{"compound": "HfZrMoRh", "space_group": "P4mm", "method": "optB88-vdW", "formation energy [eV per atom]": -0.52}
{"compound": "PbSnO3 (lead metastannate)", "space_group": "C2/m", "method": "r²SCAN+rVV10", "formation energy [eV per atom]": -1.62}
{"compound": "AuZn2Ge", "space_group": "P63/mmc", "method": "r²SCAN+rVV10", "remark": "doubtful: it includes the strain energy of another functional's geometry", "formation energy [eV per atom]": 0.16}
{"compound": "NiCu2Sn", "space_group": "P4/mmm", "method": "DFT-r2SCAN", "formation energy [eV per atom]": -0.01, "lab value": "NiCu2Sn (alloy, Fm-3m): formation enthalpy = -56.39 kJ/mol, or -0.1461 eV/atom (298 K, tin solution drop calorimetry)"}
{"compound": "In5AlAs6", "space_group": "P-4m2", "method": "PET-OMat-S (machine-learned potential)", "formation energy [eV per atom]": -0.27}
{"compound": "Au2Al2Se3Te", "space_group": "C2", "method": "PET-MAD-S 1.6 (machine-learned potential)", "formation energy [eV per atom]": -0.53}
{"compound": "Hf3Pd2Zn", "space_group": "P4mm", "method": "DFT-r2SCAN", "formation energy [eV per atom]": -0.50}
{"compound": "Zr3RuCd2", "space_group": "P4/mmm", "method": "PET-OMat-S (machine-learned potential)", "formation energy [eV per atom]": -0.26}
{"compound": "TaNb5N6", "space_group": "R32", "method": "DFT-PBEsol", "formation energy [eV per atom]": -1.33}
{"compound": "BaCaPdO4", "space_group": "P2/m", "method": "MACE-MPA-0 (machine-learned potential)", "formation energy [eV per atom]": -1.93}
{"compound": "NiGe2 (nickel digermanide)", "space_group": "Pnnm", "method": "DFT (LDA)", "remark": "doubtful: it includes the strain energy of another functional's geometry", "formation energy [eV per atom]": -0.20}
{"compound": "LiTi2IO6", "space_group": "R3", "method": "DFT-r2SCAN", "formation energy [eV per atom]": -2.18}
{"compound": "TaW3Mo2", "space_group": "Cmm2", "method": "PET-MAD-S 1.6 (machine-learned potential)", "formation energy [eV per atom]": -0.03}
{"compound": "BaCaSe2O6", "space_group": "R-3", "method": "DFT-HSE06", "formation energy [eV per atom]": -1.88}
{"compound": "LuAgSSe", "space_group": "R-3m", "method": "N12", "formation energy [eV per atom]": -1.07}
{"compound": "TiWSi", "space_group": "P4/nmm", "method": "DFT (LDA)", "formation energy [eV per atom]": -0.46}
{"compound": "MgPt2Zn", "space_group": "P4/mmm", "method": "DFT (LDA)", "formation energy [eV per atom]": -0.74}
{"compound": "BaPtZnGa2", "space_group": "I-4m2", "method": "DFT-HSE06", "formation energy [eV per atom]": -0.58}
{"compound": "InGa3Al2N6", "space_group": "P-4m2", "method": "PET-OMAD-S (machine-learned potential)", "formation energy [eV per atom]": -0.77}
{"compound": "AlRh2Si", "space_group": "P4/mmm", "method": "rSCAN", "formation energy [eV per atom]": -0.83}
{"compound": "Ge5Si3", "space_group": "R3m", "method": "MS0", "formation energy [eV per atom]": 0.03}
{"compound": "ilmenite-type ZnSnO3", "space_group": "R-3", "method": "r²SCAN-L", "formation energy [eV per atom]": -1.67}
{"compound": "LaHfNbO6", "space_group": "P-31c", "method": "WC", "remark": "doubtful: it includes the strain energy of another functional's geometry", "formation energy [eV per atom]": -3.27}
{"compound": "BaMgF4 (barium magnesium fluoride)", "space_group": "Cmc2_1", "method": "AM05", "remark": "doubtful: it includes the strain energy of another functional's geometry", "formation energy [eV per atom]": -3.67}